Crystal & Symmetry & expt. & Theory & Result \\
\hline
α-SnS & - & band gap = 1.05 eV (alpha-SnS, orthorhombic Pnma) & HSE06 & calculated energy band gap 1.18 eV \\
orthorhombic BaSiO3 & - & - & a search for surface states (r2SCAN) & calculated intrusion of filled surface bands into the bulk gap 0.34 eV \\
Y4GaTe3 & P63/mmc & - & r2SCAN & calculated density 5.81 g/cc; signed distance to the hull of all other phases (positive above) 86 meV/atom; cohesive energy of the solid 4.60 eV atom⁻¹; Fermi-level density of states 0.49 per eV per atom \\
Au7SnRuSb7F48 & P1 & - & r2SCAN+rVV10 & volume per atom 14.4 Å^3/atom \\